DFT results

Measurements on CaIr2 (Fd-3m) find a = 7.545 Å (C15). With r2SCAN, we obtain for C15 CaIr₂ a ρ_calc of 13.15 g cm⁻³, a mean NN distance of 2.820 Å, an a-axis length of 7.541 Å and an Ir-site bond length averaged over the 6 nearest neighbours of 2.666 Å. With HSE06, we obtain for Cl₆KNaPu (Cm, no. 8) (+1% biaxial strain in the (001) plane) a maximum local spin moment of 4.246 μ_B. Calculations on Mg₄Sn₃ (Immm, no. 71) (at 0.5 GPa) with optB88-vdW yield a DOS near E_F (about ±0.2 eV) of 0.397 states/eV per atom. With HSE06, we obtain for Ti6C3S2 (C2/m) (+2% biaxial strain in the (100) plane) a DOS near E_F (about ±0.4 eV) of 0.364 states/eV per atom, an E_strain of 9.340 meV atom⁻¹ and a ⟨σ_∥⟩ (tension positive) of 5.702 GPa. As measured, TiO2 (P42/mnm) has a volume of 10.38 Å³/atom (diffraction). Calculations on titanium(IV) oxide-II (Pbcn, no. 60) with PBEsol yield an atomic volume of 10.2 Å3/atom. Calculations on Ba2ZnAsSb (Cmc21) with PET-OMAD-S (machine-learned potential) yield a lowest Γ-point phonon frequency excluding acoustic modes (imaginary reported as negative) of 41.75 cm⁻¹. With PBEsol, we obtain for AuCu2Ag (P4/mmm) a lowest Γ-point phonon frequency excluding acoustic modes (imaginary reported as negative) of 103.1 cm⁻¹. Calculations on C₂I₄O₂Pt₂ (C2/c, no. 15) (-0.8% biaxial strain in the (010) plane) with rev-vdW-DF2 (remark: doubtful) yield a conduction-band effective mass of 2.25 mₑ. With PBEsol, we obtain for Pt₂Sn₃ (P2₁/m, no. 11) (+1.5% biaxial strain in the (010) plane) (remark: doubtful) an E_strain of 3.733 meV atom⁻¹. With PET-OMat-S (machine-learned potential), we obtain for AuRhVZn (I-4m2, no. 119) a B_0 of 156 GPa. Measurements on unstrained Ga2La (P6/mmm) find a volume of 23.79 Å³/atom (diffraction). Calculations on Ga₂La (P6/mmm, no. 191) (-1.2% biaxial strain in the (11-20) plane) with PBEsol yield an atomic volume of 22.8 Å3/atom. Calculations on AsMnPd₅ (P4/mmm, no. 123) (spins up-up-down) with LDA yield a magnetic moment per atom of 0.20 μB/atom. Calculations on Si₂W₃ (P4/mbm, no. 127) (+1% biaxial strain in the (001) plane) with r2SCAN yield an a-axis length of 6.629 Å, a lattice parameter c of 3.275 Å, a ρ_calc of 14.02 g cm⁻³, a mean NN distance of 2.533 Å, a minimum distance from W to its nearest neighbors of 2.534 Å and a longest W–neighbour distance in the first coordination sphere of 2.585 Å. With PET-MAD-S 1.6 (machine-learned potential), we obtain for Al5N3PAs (Imm2) a B_0 of 143 GPa. With PBEsol, we obtain for GaGdRh (Cmcm, no. 63) a DOS near E_F (about ±0.2 eV) of 0.600 states/eV per atom, a spin polarization P close to the Fermi level of 5.39 %, a maximum local spin moment of 6.851 μ_B and an E − E(P-62m) of 24.88 meV atom⁻¹. With PBEsol, we obtain for Ni₇Pt (P-6m2, no. 187) (+2.4% biaxial strain in the (0001) plane, other dimensions held) (remark: doubtful) an E_strain of 20.64 meV atom⁻¹. With HISS, we obtain for CCr₂N₂Nb₂ (Imm2, no. 44) a maximum local spin moment of 2.755 μ_B. In experiments on C9H5N (P-1) at ambient pressure, the volume is 11.57 Å³/atom (173 K, diffraction). With HSE06+D3(BJ), we obtain for C9H5N (P-1) (at 1 GPa) an atomic volume of 10.2 Å3/atom. Calculations on Ca2LaAuSe4 (Cmmm) with r2SCAN (remark: doubtful) yield a hole effective mass (harmonic mean over directions) of 0.376 mₑ. With PBEsol, we obtain for Ta2Pt3 (P3m1) (at 12 GPa) a DOS near E_F (about ±0.2 eV) of 0.767 states/eV per atom. With PBEsol, we obtain for gamma′-Co₃Ta a B_0 of 274 GPa. With mBEEF, we obtain for Au₆Ba₂GeSi (P4mm, no. 99) (at 4 GPa) (remark: doubtful: the k-mesh, or the interpolation on it, may be too coarse) a DOS near E_F (about ±0.2 eV) of 0.424 states/eV per atom. With vdW-DF-C09, we obtain for LaAu5 (F-43m) (remark: without LO-TO splitting) a highest phonon wavenumber at q = 0 (without LO–TO splitting) of 253 cm⁻¹. Calculations on calcium fluosilicate (R-3, no. 148) with HSE06 (remark: doubtful: it relaxed to a cell whose proportions differ from the given one's by over 8%) yield a computed band gap of 9.78 eV.